First-principles data

When tetragonal ThMn2Ge2 [#139] is calculated with r2SCAN meta-GGA, the volume is 18.9 Å³ per atom.
When hexagonal TlCu(CO3)(OH) [#176] is calculated with r2SCAN+U, the volume is 13.1 Å³ per atom.
We ran r2SCAN meta-GGA on trigonal SrPt2O6 [#162] and found that its volume is 14.1 Å³ per atom.
When zinc blende AlP is calculated with r2SCAN+rVV10, the volume is 20.5 Å³ per atom.
When orthorhombic CdAsP [#33] is calculated with r2SCAN+rVV10, the volume is 24.9 Å³ per atom.
When orthorhombic Cu4S3Br [#31] is calculated with r2SCAN meta-GGA, the volume is 18.6 Å³ per atom.
When cubic perovskite SrFeO3 is calculated with HSE06 hybrid DFT, the volume is 11.3 Å³ per atom.
We ran r2SCAN meta-GGA on rhombohedral PdAu [#166] and found that its volume is 16.2 Å³ per atom.
When rhombohedral Ti5CO2N2 [#166] is calculated with r2SCAN meta-GGA, the volume is 9.8 Å³ per atom.
When monoclinic Ta3WMo [#12] is calculated with r2SCAN meta-GGA, the volume is 17.0 Å³ per atom.
When orthorhombic Na3VO4 [#31] (spin-paired calculation) is calculated with r2SCAN+U+rVV10, the volume is 14.5 Å³ per atom.
We ran r2SCAN meta-GGA on tetragonal TaCu3 [#123] and found that its volume is 13.1 Å³ per atom.
When hexagonal ZrBe2 [#191] is calculated with r2SCAN meta-GGA, the volume is 13.7 Å³ per atom.
We ran r2SCAN meta-GGA on ZnF2 [Pbcn] and found that its volume is 11.3 Å³ per atom. In the lab, ZnF2 (P42/mnm) shows a volume of 11.56 Å³/atom (293 K, diffraction).
When cubic ordered Ge0.125Si0.875 [#215] is calculated with r2SCAN meta-GGA, the volume is 20.4 Å³ per atom.
When orthorhombic Co3Ga2B2 [#65] is calculated with r2SCAN meta-GGA, the volume is 9.8 Å³ per atom.
We ran r2SCAN meta-GGA on rutile MgF2 and found that its volume is 10.8 Å³ per atom. Experimentally, it has a volume of 10.73 Å³/atom (diffraction).
When Sr2GeO4 [P-3m1] is calculated with r2SCAN meta-GGA, the volume is 17.2 Å³ per atom.
When Sr2BN2F [Pnma] is calculated with r2SCAN+rVV10, the volume is 16.2 Å³ per atom. Measurements on it find a volume of 16.40 Å³/atom (diffraction).
When α-Li2O is calculated with r2SCAN meta-GGA, the volume is 8.0 Å³ per atom. Experimentally, it has a volume of 8.19 Å³/atom (diffraction).
We ran r2SCAN meta-GGA on trigonal Y3Zr2N4 [#164] and found that its volume is 15.2 Å³ per atom.
When monoclinic Ag2CdSiTe3Se [#8] is calculated with r2SCAN meta-GGA, the volume is 30.0 Å³ per atom.
When Chevrel phase LiMo6Se8 [R-3] is calculated with r2SCAN meta-GGA, the volume is 20.9 Å³ per atom.
When Ag2SnF7 [C2/c] is calculated with r2SCAN+rVV10, the volume is 16.8 Å³ per atom.